First-principles data

Q: What does Boltzmann equation in the hybrid HSE06 give for Li2MgSi (P-43m)?
A: The share of the lattice thermal conductivity that is tunnelling between modes at 300 K by the Boltzmann equation in HSE06 is 23.12 %, the ratio of the best direction's lattice thermal conductivity to the worst's at 300 K by the Boltzmann equation in HSE06 is 1.00, the lattice thermal conductivity in its worst direction at 300 K by the Boltzmann equation in HSE06 is 3.38 W/(m K), the mean width of the phonons, as a share of their frequency, at 300 K by the Boltzmann equation in HSE06 is 4.38 % and the mean lattice thermal conductivity in HSE06 at 300 K is 3.4 W/(m K).

Task: estimate the HSE06 result for AgAl3As2Te2 (Cm).
Answer: calculated band gap 0.87 eV

Q: What does r2SCAN give for the (110) facet of AlZn2AgS4 (#121)?
A: The surface energy is 0.55 J/m2.

Task: estimate the r2SCAN result for Ba3Sb2O (#55).
Answer: bulk modulus 33 GPa

Q: What does r2SCAN give for ordered ZnSe0.8S0.2 (#160)?
A: The density is 5.07 g/cm³, the energy above competing phases is 8 meV/atom and the cohesive energy is 2.90 eV/atom.

Q: What does DD-r2SCANH with spin-orbit coupling give for Sc3GaO6 (Cmc21)?
A: The calculated band gap is 6.75 eV.

Task: estimate the r2SCAN+rVV10 result for the (110) surface of CdIn2S4 (Fd-3m) (remark: may be polar).
Answer: surface energy 0.73 J/m2

Task: estimate the r2SCAN result for NbSbO5 (#9).
Answer: static permittivity 15.7

Q: What does r2SCAN's bands fitted to HSE06's (with spin-orbit coupling) give for Zn2TeSe (I-42d)?
A: The band gap of the bands used, in HSE06 with spin-orbit coupling is 2.03 eV.

Q: What does r2SCAN0, of the electrons alone, at long wavelengths give for magnetoplumbite-type Al12CaO19?
A: The birefringence is 0.005 and the refractive index is 1.710.
Experimentally, it has a refractive index of 1.7 (single crystal, approximate, 1-2% Nd).

Q: What does r2SCAN give for Cu2ZrSi2 (#139)?
A: The shear modulus is 77 GPa and the Young's modulus is 198 GPa.

Task: estimate the r2SCAN result for rhombohedral NbLiO3 (#161).
Answer: bulk modulus 117 GPa
Measurements on it find a bulk modulus of 112 GPa.

Task: estimate the r2SCAN result for the (100) facet of BiSr2TlO6 (#12).
Answer: surface energy 0.81 J/m2

Q: What does Boltzmann equation in r2SCAN give for Ga2SiO5 (#58) (temperature: 300)?
A: The mean lattice thermal conductivity in r2SCAN at 300 K is 5.39 W/(m K), the lattice thermal conductivity in its worst direction at 300 K by the Boltzmann equation in r2SCAN is 3.94 W/(m K), the ratio of the best direction's lattice thermal conductivity to the worst's at 300 K by the Boltzmann equation in r2SCAN is 1.57, the mean width of the phonons, as a share of their frequency, at 300 K by the Boltzmann equation in r2SCAN is 2.86 % and the share of the lattice thermal conductivity that is tunnelling between modes at 300 K by the Boltzmann equation in r2SCAN is 9.85 %.

Q: What does r2SCAN give for A15 Nb3Ge (Pm-3n)?
A: The volume is 17.0 Å³/atom.
In experiments on Nb3Ge (Pm-3n), the volume is 17.25 Å³/atom (diffraction).

Q: What does an optimally tuned hybrid (PBE-based) give for Ga2SiS (I-42d)?
A: The tuned share of exact exchange at short range is 23.8 % and the spread of the Wannier function that it's tuned on is 2.61 Å².